Computed values

Task: estimate the r2SCAN meta-GGA result for the (010) facet of mcbirneyite (copper(II) orthovanadate) (outermost layer O (out of VO$_2$), subsurface VO (out of VO$_2$) and CuO).
Answer: vertical relaxation of surface oxygen (negative towards the centre of the slab) 0.06 Å

Q: What does r2SCAN meta-GGA give for Rb$_2$HgO$_2$(001) (I4/mmm, tetragonal) (outermost layer Rb, subsurface O, from the bulk band edges)?
A: The valence band maximum below the vacuum level is 3.0 eV.

Task: estimate the r2SCAN meta-GGA result for BaAl$_2$O(BO$_3$)$_2$(0001) (R32, rhombohedral) (outermost layer a half-occupied layer of Ba, subsurface O$_3$B, from the bulk band edges).
Answer: valence band maximum below the vacuum level 4.4 eV

Q: What does r2SCAN meta-GGA give for VRh$_2$Zn(011) (Pmmm, orthorhombic) (outermost layer 2 Rh, subsurface VZn)?
A: The specific surface energy is 2.1 J m-2.

Task: estimate the r2SCAN+rVV10 with HSE06 band edges result for I replacing Se in Ga$_2$TeSe$_4$ (I4/m, tetragonal) (in the growth that favours it most) (remark: further charges may be stable).
Answer: charge-state +1 formation energy (E$_F$ at the VB maximum) 0.78 eV, charge-state 0 formation energy (E$_F$ at the VB maximum) 2.36 eV and charge-state -1 formation energy (E$_F$ at the VB maximum) 4.70 eV

Task: estimate the r2SCAN+rVV10 with HSE06 band edges result for antisite Sb on the Ga sublattice in chalcopyrite-ordered GaSb$_{0.5}$As$_{0.5}$.
Answer: 0–0 transition energy for hole capture starting from charge state 0 0.68 eV, relaxation energy for hole capture in charge state 0 0.22 eV, average phonon energy for hole capture in charge state 0 16 meV, Huang–Rhys factor S (lower bound, hole capture, q = 0) 13.7, classical hole capture barrier from the configuration coordinate diagram (initial charge 0) 0.25 eV and photoluminescence peak energy for radiative recombination of a valence-band hole with the defect in charge state 0 0.47 eV

Task: estimate the r2SCAN+rVV10 result for Sc$_2$BiSb(10$\bar{1}$0) (P6$_3$/mmc, hexagonal) (outermost layer Bi (out of Sc$_2$Bi), subsurface 2 Sc (out of Sc$_2$Bi) and 2 Sb).
Answer: vertical relaxation of surface bismuth (negative towards the centre of the slab) -0.09 Å

Task: estimate the HSE06 hybrid DFT result for the (011) surface of monoclinic CsSnCl3 (P21/c) (ending in Cl over Sn, Cl and Sn, from the bulk band edges).
Answer: electron affinity 2.8 eV
Experiment gives CsSnCl3 (Pm-3m) an electron affinity of 3.47 eV (film, IPES aligned with DFT DOS).

Task: estimate the r2SCAN with HSE06 band edges result for O vacancy in Mg6TiO8 (Fm-3m) (site 24e at 0.23 0 0) (remark: further charges may be stable).
Answer: unpaired-spin count for q = +2 0.00, unpaired-spin count for q = +1 1 and unpaired-spin count for q = 0 0.00

Task: estimate the HSE06 hybrid DFT result for the F_Se defect in BiAl2Se4 (P4/nnc).
Answer: (+/−) charge transition level above the VBM 2.05 eV and (+/−) charge transition level below the CBM 0.97 eV

Task: estimate the r2SCAN meta-GGA result for a neutral missing Co atom in Zr$_2$CoP (P2$_1$/m, monoclinic) (Co-rich).
Answer: ΔE$_f$ 1.1 eV

Task: estimate the r2SCAN with HSE06 band edges result for Hf3ZrO8 (I-42m).
Answer: p-type doping limit above the VBM 1.88 eV

Q: What does r2SCAN+U+rVV10 give for MnGeCl4 (C2/m)?
A: The NN Mn–Cl separation is 2.55 Å and the NN Ge–Cl separation is 2.66 Å.

Q: What does r2SCAN meta-GGA give for Fe$_3$Al$_{13}$(11$\bar{2}$0) (R3c, rhombohedral) (outermost layer 2 Al, subsurface Fe)?
A: The E$_{vac}$ − E$_F$ is 4.1 eV.

Q: What does r2SCAN+rVV10 give for CdZn$_2$Te$_3$(33$\bar{1}$) (Cc, monoclinic) (outermost layer CdZn$_2$Te$_3$, subsurface CdZn$_2$Te$_3$, from the bulk band edges)?
A: The valence band maximum below the vacuum level is 5.4 eV.

Q: What does r2SCAN+rVV10 with HSE06 band edges give for a missing Ca atom in SrCa$_2$Te$_3$ (Immm, orthorhombic) (in the growth that favours it most)?
A: The ΔH$_f$ (E$_F$ = E$_{VBM}$ + E$_g$/2) is 0.78 eV.

Task: estimate the r2SCAN meta-GGA result for the (102) surface of AgCuAl2Se4 (I-42m) (ending in Se over AgCuAl2Se2).
Answer: vertical relaxation of surface selenium (negative towards the centre of the slab) 0.46 Å

Task: estimate the r2SCAN meta-GGA result for the (100) facet of strontium trisulfide (SrS$_3$) (P$\bar{4}$2$_1$m, tetragonal) (outermost layer S, subsurface SrS, from the bulk band edges).
Answer: electron affinity 4.0 eV

Task: estimate the r2SCAN meta-GGA result for the (Ca_Lu + Lu_Ca) defect complex in CaLu$_2$O$_4$ (Pnma, orthorhombic) (charge: 0).
Answer: formation energy of a pair of neighbouring anti-site defects 0.76 eV

Task: estimate the r2SCAN meta-GGA result for an isolated Mn solute atom in β-zirconium monosilicide (Cmcm, orthorhombic) (remark: it replaces Zr; with a chemical potential of -1.95 eV for the replaced atom).
Answer: heat of solution with respect to the pure elemental solute 0.45 eV

Q: What does r2SCAN meta-GGA give for the (0001) surface of BaAl2O4 (P6322) (ending in Al over 3 O and, on the other side, ending in BaO over Al)?
A: The averaged surface energy E$_{surf}$ is 1.25 J m-2, the E − E$_{VBM}$ of occupied surface states is 0.78 eV, the energy separation of unfilled surface states below the conduction-band bottom is 0.15 eV and the average tensile surface stress (τ$_{11}$ + τ$_{22}$)/2 is 0.3 N/m.

Q: What does r2SCAN+rVV10 with HSE06 band edges give for antisite Te on the Zn sublattice in ordered Cd$_{0.8}$Zn$_{0.2}$Te (R3m, rhombohedral) (in the growth that favours it most)?
A: The charge-state +2 formation energy (E$_F$ at the VB maximum) is 0.68 eV, the charge-state +1 formation energy (E$_F$ at the VB maximum) is 0.71 eV, the charge-state 0 formation energy (E$_F$ at the VB maximum) is 1.00 eV, the charge-state -1 formation energy (E$_F$ at the VB maximum) is 2.25 eV and the charge-state -2 formation energy (E$_F$ at the VB maximum) is 3.61 eV.

Task: estimate the HSE06 hybrid DFT result for Mg replacing La in La$_3$AgO$_6$ (P2/m, monoclinic) (site 2n at 0.39 0.5 0.23).
Answer: (2+/+) charge transition level above the VBM 0.93 eV, (2+/+) charge transition level below the CBM 1.53 eV, (+/−) charge transition level above the VBM 1.20 eV and (+/−) charge transition level below the CBM 1.27 eV

Task: estimate the r2SCAN meta-GGA result for the (112) surface of Ag2HgGeS4 (I-42m) (ending in S over Ag2HgGe, from the bulk band edges).
Answer: electron affinity 6.2 eV